DFT results

At the DFT (r2SCAN) level, Hf2GaN (P63/mmc) shows a formation energy from the elements of -1.2 eV atom⁻¹.
At the r2SCAN+rVV10 level, monoclinic Mg₃SeTe₂ (Cc) shows a formation energy from the elements of -1.2 eV atom⁻¹.
At the DFT (r2SCAN) level, pyrite-type MgSe2 (Pa-3) shows a formation energy from the elements of -1.0 eV atom⁻¹.
According to optB86b-vdW, Ag2HgSe2 (C2/m) has a formation energy from the elements of -0.1 eV atom⁻¹.
At the DFT (r2SCAN) level, tetragonal Al₄NiSi₂Y₂ (I4/mmm) shows a formation energy from the elements of -0.7 eV atom⁻¹.
According to hybrid DFT (HSE06), MgNb2O6 (P-421m) has a formation energy from the elements of -2.8 eV atom⁻¹. Measurements on MgNb2O6 (Pbcn) find a formation enthalpy of -2576 kJ/mol (powder, DSC heat of reaction of MgO with Nb2O5).
According to DFT (r2SCAN), monoclinic B₃La₂Li₃O₉ (P2₁/c) has a formation energy from the elements of -3.0 eV atom⁻¹.
At the r2SCAN+rVV10 level, orthorhombic Ga₂GeN₄Zn (Pmn2₁) shows a formation energy from the elements of -0.6 eV atom⁻¹.
At the DFT (r2SCAN) level, orthorhombic IrPmSi₂ (Cmcm) shows a formation energy from the elements of -1.0 eV atom⁻¹.
At the DFT (r2SCAN) level, monoclinic wolframite-type CuWO4 (P2/c) shows a formation energy from the elements of -1.8 eV atom⁻¹. When CuWO4 (P-1) is measured, the formation enthalpy is -1105 kJ/mol (298 K).
According to DFT (r2SCAN), rhombohedral Li₅Tl₂ (R3̄m) has a formation energy from the elements of -0.3 eV atom⁻¹.
At the DFT (r2SCAN) level, Ag5Se3 (C2/m) shows a formation energy from the elements of -0.1 eV atom⁻¹.
At the r2SCAN+rVV10 level, monoclinic Cl₂FHo (C2/c) shows a formation energy from the elements of -3.3 eV atom⁻¹.
At the rVV10 level, orthorhombic Ge₂Te (Cmcm) shows a formation energy from the elements of 0.0 eV atom⁻¹.
According to DFT (r2SCAN), orthorhombic Hf₂₄PbSi₁₅ (Imm2) has a formation energy from the elements of -0.8 eV atom⁻¹.
At the DFT (r2SCAN) level, beta-GaHO₂ shows a formation energy from the elements of -1.7 eV atom⁻¹. In experiments on GaHO2 (Pnma), the formation enthalpy is -705.1 kJ/mol (powder, from solubility measurements and heat-capacity entropy).
According to DFT (r2SCAN), MgFe2O4 (Fd-3m) has a formation energy from the elements of -2.0 eV atom⁻¹. Measurements on it find a formation enthalpy of -349.9 kcal/mol (298 K).
According to DFT (r2SCAN), orthorhombic AuNb₄ (Fmmm) has a formation energy from the elements of -0.1 eV atom⁻¹.
According to r2SCANh, monoclinic HoLu₇O₃₂Ta₈ (C2) has a formation energy from the elements of -3.6 eV atom⁻¹.
According to DFT (r2SCAN), Li4Cu3Mn3Sn2O16 (Cm) has a formation energy from the elements of -1.7 eV atom⁻¹.
According to DFT (r2SCAN), orthorhombic B₂NbZr (Amm2) has a formation energy from the elements of -0.8 eV atom⁻¹.
According to r2SCAN+rVV10, monoclinic Se₅SiTb₅ (C2/m) has a formation energy from the elements of -2.0 eV atom⁻¹.
According to DFT (r2SCAN), monoclinic Na₅O₁₀P₃ (C2/c) has a formation energy from the elements of -2.4 eV atom⁻¹. In the lab, it shows a formation enthalpy of -1054 kcal/mol (form II, 298 K).
At the r2SCANh level, triclinic Li₃Nb₈O₂₂Tl (P1) shows a formation energy from the elements of -2.8 eV atom⁻¹.